Compound & Symmetry & Case & Theory & Result & experiment \\
\hline
CaAgAuSiS₄ & C2 & - & r2SCAN0 & E_onset (α = 10 μm⁻¹) 4.389 eV; optical reflectance for 589 nm light 16.45 %; real part of the complex refractive index at 589 nm 2.364; k (589 nm) 0.000; real part of the complex refractive index at 193 nm 2.754; k (193 nm) 1.592 & - \\
ordered AlAs₀.₄Sb₀.₆ & R3m & (112̄0)-oriented surface, 4.2 Å thin film & HSE06 hybrid DFT & calculated band gap Eg 2.22 eV & - \\
gamma-InSe & R3m & Pd substituting for Se (site 1 of 2), 25% Pd & DD-r2SCANH & calculated widest gap in the density of states around EF 0.548 eV; calculated energy separation between the highest filled and lowest empty states 0.548 eV & undoped InSe (layered bulk crystal, polytype not specified, R3m): band gap = 1.35 eV (optical transmission) \\
TiNb₂Mo & Fm3̄m & - & HSE06 hybrid DFT & electronic density of states near the Fermi level (within about 0.4 eV) 1.202 states/eV per atom & - \\
Pt₃Ni₄ & Immm & - & PBEsol+DMFT & largest screened d-shell local moment in the paramagnetic phase 0.344 μ_B; max. instantaneous d moment 1.067 μ_B; quasiparticle mass enhancement 1.768 & - \\
Fe₃PtNi₄ & Pmmm & neutral point defect V_Pt, pure-element reservoirs, 32-atom supercell & PET-OMat-S (machine-learned potential) & ΔEf 1.59 eV & - \\
Ta₁₁Mo₅ & Pm & neutral point defect V_Ta (site 5 of 8), 32-atom host supercell & r2SCAN meta-GGA & electronic density of states near the Fermi level (within about 0.4 eV) 0.927 states/eV per atom & - \\
Rh3Co & P63/mmc & neutral Rh-on-Co antisite, 24-atom cell, Co-rich & DFT (PBEsol) & ΔEf -0.01 eV & - \\
Co3Cu3Te8 & R-3m & neutral Cu-on-Te antisite (next to 2 Co and 2 Cu), 28-atom cell & MS-B86bl & electronic density of states near the Fermi level (within about 0.4 eV) 0.411 states/eV per atom & - \\
Tl₃TaS₄ & I4̄3m & point defect Nb_Ta, 1-in-4 replacement & BEEF-vdW & substitution energy E_sub 0.15 eV & - \\
Zr₃O₂ & R3̄c & (101̄1)-oriented surface, 9.2 Å thin film & HSE06 hybrid DFT & electronic density of states near the Fermi level (within about 0.2 eV) 0.423 states/eV per atom & - \\
hexagonal Mn₃Ge & - & point defect Cu_Ge, 1-in-6 replacement & DFT (PBEsol) & electronic density of states near the Fermi level (within about 0.4 eV) 1.263 states/eV per atom; DOS spin polarization near EF 41.50 %; total spin magnetic moment of the cell 21.13 μ_B; largest local magnetic moment (spin contribution) 1.538 μ_B & - \\
Sr₅Ca₂ & C2/m & neutral point defect V_Ca, 28-atom supercell, Ca-rich conditions & DFT (PBEsol) & ΔEf 1.00 eV & - \\
BaMnP₂S₈ & P3̄ & - & HSE06 hybrid DFT & electron effective mass m* 1.35 mₑ & - \\
CaIrSn₃ & I4mm & neutral point defect Snᵢ, 25-atom host supercell & HSE06 hybrid DFT & electronic density of states near the Fermi level (within about 0.4 eV) 0.297 states/eV per atom & - \\
Sc₂ZrN₃ & P3̄m1 & point defect Ti_Zr, 1-in-4 replacement & BEEF-vdW & electronic density of states near the Fermi level (within about 0.4 eV) 0.211 states/eV per atom & - \\